When Mg2Ni [I4/mcm] is calculated with DFT-PBEsol, the Hill shear modulus is 32.07 GPa, the Young's modulus (Voigt–Reuss–Hill average) is 82.85 GPa, the elastic stiffness c11 is 99.78 GPa, the elastic stiffness c12 is 64.22 GPa, the elastic stiffness c13 is 38.29 GPa and the elastic stiffness c33 is 115.4 GPa.

We ran PET-OMAD-S (machine-learned potential) on Ir2InSn [P4/mmm] and found that its Hill shear modulus is 61.82 GPa, its Young's modulus (Voigt–Reuss–Hill average) is 167.2 GPa, its elastic stiffness c11 is 255.3 GPa, its elastic stiffness c12 is 158.4 GPa, its elastic stiffness c13 is 150.8 GPa and its elastic stiffness c33 is 265.7 GPa.

When CoGa2 [P4/mmm] is calculated with MACE-MPA-0 (machine-learned potential), the Hill shear modulus is 64.35 GPa, the Young's modulus (Voigt–Reuss–Hill average) is 164.8 GPa, the highest Gamma-point phonon wavenumber of the calculated cell is 290.0 cm^-1, the polycrystalline Poisson's ratio ν (Hill average) is 0.280, the longitudinal sound speed in the polycrystalline material is 5.325 km/s and the shear sound speed (polycrystalline) is 2.943 km/s.

When wulfenite (lead molybdenum oxide) is calculated with PET-OMAD-S (machine-learned potential), the Hill shear modulus is 24.60 GPa, the Young's modulus (Voigt–Reuss–Hill average) is 66.07 GPa, the elastic stiffness c11 is 107.2 GPa, the elastic stiffness c12 is 67.01 GPa, the elastic stiffness c13 is 50.19 GPa and the elastic stiffness c33 is 89.14 GPa. As measured, it has a shear modulus of 25 GPa (wulfenite, single crystal, 298 K, isotropic average), a Young's modulus of 66 GPa, a C11 of 109.2 GPa (experiment of Coquin 1971), a C12 of 61.9 GPa (single crystal), a C13 of 50.7 GPa (single crystal, 293 K) and a C33 of 92 GPa (ultrasound velocities).

We ran DFT-r2SCAN on magnesium monoxide (MgO) [P63/m] and found that its Hill shear modulus is 37.37 GPa, its Young's modulus (Voigt–Reuss–Hill average) is 99.95 GPa, its elastic stiffness c11 is 137.1 GPa, its elastic stiffness c12 is 65.06 GPa and its elastic stiffness c13 is 89.63 GPa. As measured, MgO (Fm-3m) has a Young's modulus of 305 GPa (polycrystal, fully dense). As measured, MgO (periclase, Fm-3m) has a shear modulus of 129.4 GPa (298 K, Voigt-Reuss-Hill average).

When magnesium gallium selenide (MgGa2Se4) [I-42m] is calculated with PET-MAD-S 1.6 (machine-learned potential), the Hill shear modulus is 22.10 GPa, the Young's modulus (Voigt–Reuss–Hill average) is 55.95 GPa, the elastic stiffness c11 is 62.07 GPa, the elastic stiffness c12 is 42.16 GPa, the elastic stiffness c13 is 25.21 GPa and the elastic stiffness c33 is 54.38 GPa.

We ran MACE-MPA-0 (machine-learned potential) on Mg3Sc2Rh [P4/mmm] and found that its Hill shear modulus is 23.87 GPa, its Young's modulus (Voigt–Reuss–Hill average) is 62.17 GPa, its elastic stiffness c11 is 89.79 GPa, its elastic stiffness c12 is 32.65 GPa, its elastic stiffness c13 is 43.41 GPa and its elastic stiffness c33 is 59.41 GPa.

When BaCdOS [P63mc] is calculated with DFT-PBEsol, the Hill shear modulus is 21.97 GPa, the Young's modulus (Voigt–Reuss–Hill average) is 58.36 GPa, the elastic stiffness c11 is 96.04 GPa, the elastic stiffness c12 is 51.40 GPa and the elastic stiffness c13 is 41.64 GPa.

We ran HISS on BaPt2As [I-42d] and found that its Hill shear modulus is 20.84 GPa, its Young's modulus (Voigt–Reuss–Hill average) is 57.65 GPa, its elastic stiffness c11 is 128.4 GPa, its elastic stiffness c12 is 29.39 GPa, its elastic stiffness c13 is 63.02 GPa and its elastic stiffness c33 is 220.9 GPa.

When SnHgS2 [C2] is calculated with DFT-PBEsol, the Hill shear modulus is 16.25 GPa, the Young's modulus (Voigt–Reuss–Hill average) is 42.52 GPa, the polycrystalline Poisson's ratio ν (Hill average) is 0.308, the longitudinal sound speed in the polycrystalline material is 2.955 km/s, the shear sound speed (polycrystalline) is 1.556 km/s and the Debye characteristic temperature from elastic data is 180.3 K.

We ran PET-OMat-S (machine-learned potential) on Sc2Cu3RhSi4 [C222] and found that its Hill shear modulus is 54.49 GPa, its Young's modulus (Voigt–Reuss–Hill average) is 143.5 GPa, its highest Gamma-point phonon wavenumber of the calculated cell is 499.6 cm^-1, its ScRh2Si2–ScCu2Si2 mixing energy (I4/mmm endmembers as reference) is 13.92 meV/atom, its polycrystalline Poisson's ratio ν (Hill average) is 0.317 and its longitudinal sound speed in the polycrystalline material is 6.075 km/s.

When Ti3AuZn2 [P4mm] is calculated with PET-OMat-S (machine-learned potential), the Hill shear modulus is 38.34 GPa, the Young's modulus (Voigt–Reuss–Hill average) is 103.6 GPa, the elastic stiffness c11 is 127.5 GPa, the elastic stiffness c12 is 112.8 GPa, the elastic stiffness c13 is 105.1 GPa and the elastic stiffness c33 is 141.2 GPa.

We ran DFT-PBEsol on Ge7C9 [P3m1] and found that its Hill shear modulus is 134.9 GPa, its Young's modulus (Voigt–Reuss–Hill average) is 324.8 GPa, its elastic stiffness c11 is 378.7 GPa, its elastic stiffness c12 is 124.2 GPa, its elastic stiffness c13 is 32.93 GPa and its elastic stiffness c33 is 509.6 GPa.

We ran DFT-PBEsol on Ga4P2AsSb [Pmm2] and found that its Hill shear modulus is 43.42 GPa, its Young's modulus (Voigt–Reuss–Hill average) is 108.0 GPa, its polycrystalline Poisson's ratio ν (Hill average) is 0.244, its Vickers hardness (empirical model) is 6.556 GPa and its longitudinal sound speed in the polycrystalline material is 5.106 km/s.

We ran MACE-MPA-0 (machine-learned potential) on TiFe3CoAu [R3m] and found that its Hill shear modulus is 73.86 GPa, its Young's modulus (Voigt–Reuss–Hill average) is 193.2 GPa, its highest Gamma-point phonon wavenumber of the calculated cell is 242.6 cm^-1, its TiCo4Au–TiFe4Au mixing energy (F-43m endmembers as reference) is -16.78 meV/atom, its polycrystalline Poisson's ratio ν (Hill average) is 0.307 and its longitudinal sound speed in the polycrystalline material is 5.185 km/s.

We ran EAM (force field) on AuCuAl [Ama2] and found that its Hill shear modulus is 29.48 GPa, its Young's modulus (Voigt–Reuss–Hill average) is 81.16 GPa, its polycrystalline Poisson's ratio ν (Hill average) is 0.377, its longitudinal sound speed in the polycrystalline material is 3.799 km/s, its shear sound speed (polycrystalline) is 1.689 km/s and its Debye characteristic temperature from elastic data is 228.1 K.

We ran PET-MAD-S 1.6 (machine-learned potential) on AlGaNb2O8 [Cm] and found that its Hill shear modulus is 71.00 GPa, its Young's modulus (Voigt–Reuss–Hill average) is 188.0 GPa, its polycrystalline Poisson's ratio ν (Hill average) is 0.324, its longitudinal sound speed in the polycrystalline material is 7.625 km/s, its shear sound speed (polycrystalline) is 3.892 km/s and its Debye characteristic temperature from elastic data is 565.2 K.

We ran DFT-PBEsol on Sr2STe [R-3m] and found that its Hill shear modulus is 27.12 GPa, its Young's modulus (Voigt–Reuss–Hill average) is 67.24 GPa, its elastic stiffness c11 is 76.13 GPa, its elastic stiffness c12 is 22.85 GPa and its elastic stiffness c13 is 29.90 GPa.

When TiRuNiAl [P4mm] is calculated with MACE-MPA-0 (machine-learned potential), the Hill shear modulus is 83.50 GPa, the Young's modulus (Voigt–Reuss–Hill average) is 217.4 GPa, the elastic stiffness c11 is 293.1 GPa, the elastic stiffness c12 is 135.5 GPa, the elastic stiffness c13 is 125.2 GPa and the elastic stiffness c33 is 288.2 GPa.

When TiCu2Pt [P4mm] is calculated with MACE-MPA-0 (machine-learned potential), the Hill shear modulus is 44.79 GPa, the Young's modulus (Voigt–Reuss–Hill average) is 121.6 GPa, the elastic stiffness c11 is 176.8 GPa, the elastic stiffness c12 is 108.9 GPa, the elastic stiffness c13 is 134.7 GPa and the elastic stiffness c33 is 175.7 GPa.

We ran PET-MAD-S 1.6 (machine-learned potential) on In6P3As2Sb [P3m1] and found that its Hill shear modulus is 26.17 GPa, its Young's modulus (Voigt–Reuss–Hill average) is 68.20 GPa, its elastic stiffness c11 is 93.66 GPa, its elastic stiffness c12 is 42.53 GPa, its elastic stiffness c13 is 33.15 GPa and its elastic stiffness c33 is 114.4 GPa.

We ran PET-OMAD-S (machine-learned potential) on hcp Rh [P63/mmc] and found that its Hill shear modulus is 133.5 GPa, its Young's modulus (Voigt–Reuss–Hill average) is 348.7 GPa, its elastic stiffness c11 is 513.8 GPa, its elastic stiffness c12 is 164.9 GPa, its elastic stiffness c13 is 216.7 GPa and its elastic stiffness c33 is 477.2 GPa. In the lab, Rh (Fm-3m) shows a Young's modulus of 370 GPa. In the lab, Rh (fcc, Fm-3m) shows a shear modulus of 150 GPa.

When Be2HgZn3O6 [P3m1] is calculated with MACE-MPA-0 (machine-learned potential), the Hill shear modulus is 21.52 GPa, the Young's modulus (Voigt–Reuss–Hill average) is 61.13 GPa, the elastic stiffness c11 is 138.4 GPa, the elastic stiffness c12 is 117.2 GPa, the elastic stiffness c13 is 91.15 GPa and the elastic stiffness c33 is 314.2 GPa.

When GeSi11 [P3m1] is calculated with DFT-PBEsol, the Hill shear modulus is 59.53 GPa, the Young's modulus (Voigt–Reuss–Hill average) is 146.8 GPa, the elastic stiffness c11 is 181.3 GPa, the elastic stiffness c12 is 53.62 GPa and the elastic stiffness c13 is 37.11 GPa.